Computed values

formula & space group & case & theory & remark & result & measured \\
\hline
orthorhombic HfZr2VO8 & Pmm2, No. 25 & - & PBE & - & formation energy -3.0 eV per atom & - \\
orthorhombic Zn3Pb5O8 & Imm2, No. 44 & - & vdW-DF-C09 & doubtful: it relaxed to a cell whose proportions differ from the given one's by over 8% & volume 18 Å³ per atom & - \\
orthorhombic In2BiBr & Imm2, No. 44 & +1.5% (001) biaxial strain & PET-OMat-S (machine-learned potential) & doubtful: it relaxed to a cell whose proportions differ from the given one's by over 8% & volume 33 Å³ per atom & - \\
monoclinic TiPtIr2Si4 & Pm, No. 6 & under 10 GPa pressure & PET-OMat-S (machine-learned potential) & - & volume 14 Å³ per atom & - \\
orthorhombic TiSiS2 & Pmm2, No. 25 & ε_[100] = +0.5%, uniaxial & PBE+D3(BJ) & - & lattice constant a 3.278 Å; lattice constant b 3.319 Å; lattice constant c 6.061 Å; density 3.528 g/cm³; mean distance to the nearest neighbour 2.446 Å; shortest distance from Ti to its first shell of neighbours 2.501 Å & - \\
monoclinic CaAu2ZrS4 & Pc, No. 7 & - & SevenNet-l3i5 (machine-learned potential) & without LO-TO splitting & highest zone-center phonon 357 cm⁻¹ & - \\
tetragonal NaSr2LaTi4O12 & P-42m, No. 111 & - & PBE & - & volume 12 Å³ per atom & - \\
scheelite-type NaO4I & I41/a & - & PW91 & - & computed band gap 2.1 eV & - \\
K2NiF4-type Ca2SiO4 & I4/mmm, No. 139 & - & LDA & doubtful: it includes the strain energy of another functional's geometry & formation energy -3.4 eV per atom & Ca2SiO4 (P21/c): formation enthalpy = -2308 kJ/mol (powder, 298 K, high-temperature oxide melt solution calorimetry) \\
trigonal Hf2TiS6 & P-3m1, No. 164 & - & PBE & - & computed band gap 0.3 eV & - \\
trigonal B2AlAsSb2 & P3m1, No. 156 & - & PBEsol & - & formation energy 0.2 eV per atom & - \\
tetragonal ordered AlP0.5As0.5 & P-4m2, No. 115 & - & PET-OMat-S (machine-learned potential) & - & volume 22 Å³ per atom & - \\
orthorhombic AgAlTe2 & Amm2, No. 38 & - & PBE+D3(BJ) & - & formation energy -0.1 eV per atom & - \\
RuCo3N & C2 & - & PBE & - & formation energy 0.3 eV per atom & - \\
orthorhombic SrH4O3 & Pmc21, No. 26 & -0.8% (100) biaxial strain & PET-OMat-S+D3(BJ) (machine-learned potential) & - & energy relative to the unstrained cell 0.299 meV/atom; mean in-plane stress, positive in tension -0.608 GPa & - \\
rhombohedral Rh3Cu3Al2 & R-3m, No. 166 & - & PBEsol & doubtful: it includes the strain energy of another functional's geometry & formation energy -0.3 eV per atom & - \\
monoclinic Bi4O3S3 & C2, No. 5 & - & r²SCAN+D3(BJ)-ATM & - & formation energy -0.8 eV per atom & - \\
tetragonal BeS & P42/mnm, No. 136 & - & PBE & - & electron effective mass 0.57 electron masses & - \\
monoclinic ordered Zr0.25Ti0.75O2 & P2, No. 3 & ε_[001] = +0.8%, uniaxial & GFN1-xTB (tight binding) & doubtful & electron effective mass 4.32 electron masses & - \\
In2STe2 & R3m & - & PBE+D3(BJ) & - & density 6.338 g/cm³; mean distance to the nearest neighbour 2.801 Å; lattice constant a 4.077 Å; lattice constant c 28.23 Å; mean distance from the In site to its first shell of neighbours 2.846 Å & - \\
tetragonal La2TiBiO6 & P4/mmm, No. 123 & - & SevenNet-l3i5 (machine-learned potential) & - & volume 15 Å³ per atom & - \\
CsCl-type LaIn & Pm-3m & - & LDA & without LO-TO splitting & highest zone-center phonon 106 cm⁻¹ & - \\
cubic Mn3RhN & Pm-3m, No. 221 & - & PBEsol & doubtful: a missing or small moment may come from starting with too little spin, or none & volume 10 Å³ per atom & - \\
tetragonal AuMnVF6 & P42nm, No. 102 & - & PBE+U & - & volume 15 Å³ per atom & - \\
ZrPtSi2 & Pmn21 & on the lattice of ZrNiSi2 & PBE & - & density of states within about 0.2 eV of the Fermi level 0.241 states/eV per atom & - \\
rhombohedral BiRuO3 & R3c, No. 161 & +3% (0001) biaxial strain & r2SCAN & - & volume 12 Å³ per atom & - \\
trigonal ordered TiS0.5Se1.5 & P3m1, No. 156 & - & PBE+D3(BJ) & - & density 5.071 g/cm³; mean distance to the nearest neighbour 2.495 Å; lattice constant a 3.447 Å; lattice constant c 11.61 Å; mean distance from the Ti site to its 6 nearest neighbours 2.508 Å & - \\
CdZnSi2O6 & R3 & -3% uniaxial strain along [1-100] & PBEsol & - & volume 10 Å³ per atom & - \\
delafossite CuAlO2 & R-3m, No. 166 & - & SevenNet-0 (machine-learned potential) & - & volume 10 Å³ per atom & volume = 10.04 Å³/atom (diffraction) \\
trigonal Ga4TeSe2S & P3m1, No. 156 & - & PBE+D3(BJ) & doubtful & mean electronic relative permittivity 8.520; long-wavelength refractive index (mean over directions) 2.919 & - \\
orthorhombic NaTlZn2F6 & Pmm2, No. 25 & under 7.5 GPa pressure & SevenNet-0 (machine-learned potential) & - & volume 13 Å³ per atom & - \\
Al4Te2SeS & P3m1 & - & PET-OMat-S+D3(BJ) (machine-learned potential) & - & volume 27 Å³ per atom & - \\